Compound & Symmetry & System & Method & Mean atomic volume [Å³/atom] & experiment \\
\hline
Na2HgCl4 & Imma & - & DFT-r2SCAN & 25.4 & - \\
BaCaVO4 & P4/nmm & - & r2SCAN+U & 13.7 & - \\
BeS$_2$Zn & R3m, No. 160 & - & DFT-r2SCAN & 17.0 & - \\
InMnO$_5$Sr$_2$ & Ima2, No. 46 & - & r2SCAN+U & 13.8 & - \\
orthorhombic bismuth triselenide & - & - & r2SCAN+D4 & 28.8 & volume 28.11 Å³/atom (diffraction) \\
HfLi$_2$O$_4$Zn & I-4m2, No. 119 & - & PBE0 & 9.9 & - \\
La$_4$N$_2$S$_3$ & Pnnm, No. 58 & - & r2SCAN+rVV10 & 23.3 & - \\
tribarium tungstate & Fm-3m, No. 225 & - & DFT-HSE06 & 17.2 & - \\
LTO lanthanum copper oxide & - & - & DFT-r2SCAN & 13.6 & volume 13.58 Å³/atom (diffraction) \\
BiGa$_2$Ni$_2$Zn & R-3m, No. 166 & non-spin-polarized & DFT-r2SCAN & 17.5 & - \\
WSeBr & F-43m & - & r2SCAN+D4 & 22.0 & - \\
perovskite sodium nickel trifluoride & - & - & r2SCAN+U & 11.3 & volume 11.42 Å³/atom (diffraction) \\
CrLaMoO$_6$ & C2/m, No. 12 & - & r2SCAN+U & 12.8 & - \\
Co$_3$P$_2$Tc & Pmn2$_1$, No. 31 & - & r2SCAN+rVV10 & 11.2 & - \\
CdLaPt$_4$ & Cmmm, No. 65 & - & DFT-r2SCAN & 19.5 & - \\
BeHf$_2$Ni$_3$ & P6$_3$/mmc, No. 194 & - & DFT-r2SCAN & 13.1 & - \\